Computed values

## K4PtNiH4 (P4/mmm)
MACE-MPA-0+D3(BJ) (machine-learned potential) results
V/N: 20 A^3/atom

## elpasolite Cs2KInF6 (Fm-3m), shear strain of +4.5% between the [110] and [001] directions
mBJ results
me*: 0.87 m₀

## SnSb2Se2Te2 (R-3m)
DFT (LDA) results
remark: without LO-TO splitting
highest optical phonon frequency at Γ: 166 cm^-1

## ZnO, sheet, on the lattice of NiO
DFT (LDA) results
remark: doubtful
thickness t measured between outermost atomic centres: 1.085 Å

## TiO2-II (Pbcn), under uniaxial strain of -1% in the [001] direction
Buckingham (force field) results
energy relative to the unstrained structure: 0.854 meV per atom
axial stress under uniaxial loading (tensile positive): -2.740 GPa

## CsCl-type MgPd (Pm-3m), under uniaxial strain of +2% in the [001] direction
DFT-r2SCAN results
mass density: 6.960 g/cm³
mean NN distance: 2.727 Å
distance from palladium to the closest atom in its first coordination shell: 2.727 Å
longest center-to-vertex distance in the Pd coordination polyhedron: 2.727 Å
average transverse strain: -1.313 %

## ScCdInO4 (R3m), +0.8% biaxial strain in the (0001) plane
DFT-PBEsol results
calculated energy band gap: 1.2 eV

## Sn5Ge7 (Cm)
DFT-PBEsol results
lattice constant a: 15.78 Å
unit-cell parameter b: 4.237 Å
lattice parameter c: 10.26 Å
mass density: 5.541 g/cm³
mean NN distance: 2.570 Å
∠(a, c) of the conventional cell: 105.7 °

## wurtzite CdTe
PBE+D3 results
V/N: 35 A^3/atom
measured: CdTe (F-43m): volume 34.01 Å³/atom (diffraction)

## ordered MoS1.5Se0.5 (P3m1), under uniaxial strain of -3% in the [1-100] direction
MACE-MPA-0+D3(BJ) (machine-learned potential) results
V/N: 18 A^3/atom

## GaBP2 (P3m1)
DFT-PBEsol results
lattice constant a: 3.488 Å
lattice parameter c: 5.907 Å
mass density: 3.801 g/cm³
mean NN distance: 2.074 Å

## GaBN2 (R3m), at 20 GPa
DFT-r2SCAN results
remark: without LO-TO splitting
highest optical phonon frequency at Γ: 1143 cm^-1

## S (P3221)
DFT-PBEsol results
Voigt–Reuss–Hill shear modulus: 6.79 GPa
VRH Young's modulus: 17.05 GPa
stiffness matrix element C11: 6.88 GPa
stiffness matrix element C12: 2.54 GPa
stiffness matrix element C13: 6.95 GPa
measured: S (Fddd): Young's modulus 19.4 GPa; S (orthorhombic, Fddd): shear modulus 5.3 GPa (single crystal, 298 K, isotropic aggregate value)

## VWSSe3 (P3m1)
rev-vdW-DF2 results
mass density: 7.122 g/cm³
mean NN distance: 2.473 Å
lattice constant a: 3.274 Å
lattice parameter c: 12.65 Å
average nearest-neighbor distance at the 6-coordinate V site: 2.431 Å

## cubic perovskite CsCaBr3
DFT-PBEsol results
V/N: 36 A^3/atom

## Mg2Cd2Zn3O7 (R3m)
DFT-PBE results
heat of formation: -1.6 eV per atom

## Hf2TiN3 (I4/mmm)
revTPSS results
electronic density of states near the Fermi level (within about 0.2 eV): 0.335 states/eV per atom

## Sr2NbSnO6 (I4/m)
MACE-MPA-0 (machine-learned potential) results
lowest q = 0 optical phonon frequency ν_opt (minus sign if imaginary): -80.15 cm^-1

## layered LiTiO2, under uniaxial strain of +0.8% in the [1-100] direction
DFT-PBEsol results
DOS at the Fermi level: 0.386 states/eV per atom
Fermi-surface average of vF: 4.427 10⁵ m/s
energy relative to the unstrained structure: 0.477 meV per atom
axial stress under uniaxial loading (tensile positive): 2.334 GPa

## SnSi2O6 (C2)
DFT-PBE results
me*: 0.61 m₀

## PdS2, sheet
WC results
electron affinity χ: 4.3 eV

## TaRuAlCo (Pmmm)
DFT-PBEsol results
magnetic moment per atom: 0.2 μB/atom

## IrPtSi4 (R-3m), at 2 GPa
r2SCAN+rVV10 results
electronic density of states near the Fermi level (within about 0.2 eV): 0.192 states/eV per atom

## BaCaNb2O6 (P4/mmm)
optB86b-vdW results
remark: doubtful: it includes the strain energy of another functional's geometry
heat of formation: -2.9 eV per atom